1. Fe<sub>3</sub>CoNi<sub>2</sub> (No. 47): DFT-PBE formation energy -0.02 eV per atom
2. CaSiTe<sub>3</sub> (No. 160): rev-vdW-DF2 formation energy -0.42 eV per atom
3. CoPdAs (Pnma): DFT-PBEsol (remark: doubtful: it includes the strain energy of another functional's geometry) formation energy -0.35 eV per atom
4. TaNbP2 (Pc): r2SCAN+SOC (remark: doubtful: it includes the strain energy of another functional's geometry) formation energy -1.07 eV per atom
5. tetragonal LaNbO<sub>4</sub>: DFT-PBE formation energy -3.17 eV per atom
6. Na<sub>3</sub>BSeS<sub>2</sub> (No. 15): PET-OMat-S (machine-learned potential) formation energy -0.91 eV per atom
7. NiAs-type PtBi: DFT-PBEsol formation energy -0.26 eV per atom
8. Ta2O5 (Cmmm): DFT-r2SCAN formation energy -3.07 eV per atom [measured: Ta2O5 (β, orthorhombic): formation enthalpy = -2047.3 kJ/mol]
9. MnP-type PtSi: DFT-PBE (remark: doubtful: it includes the strain energy of another functional's geometry) formation energy -0.65 eV per atom [measured: formation enthalpy = -120 kJ/mol (298.15 K)]
10. VPtNi (No. 44): PET-OMat-S (machine-learned potential) formation energy -0.43 eV per atom
11. ordered Zr<sub>0.5</sub>Hf<sub>0.5</sub>Si (No. 11): PET-OMAD-S (machine-learned potential) formation energy -0.96 eV per atom
12. TaVRu<sub>2</sub> (No. 123): PET-MAD-S 1.6 (machine-learned potential) formation energy -0.33 eV per atom
13. InAlNSb (No. 160): DFT-PBEsol (remark: doubtful: it includes the strain energy of another functional's geometry) formation energy 0.00 eV per atom
14. HfPtGe<sub>2</sub> (No. 31): DFT-PBEsol formation energy -0.54 eV per atom
15. Cu<sub>2</sub>As (No. 129): DFT-PBE formation energy 0.01 eV per atom
16. InGa<sub>2</sub>AlAsN<sub>3</sub> (No. 8): DFT (LDA) (remark: doubtful: it includes the strain energy of another functional's geometry) formation energy -0.44 eV per atom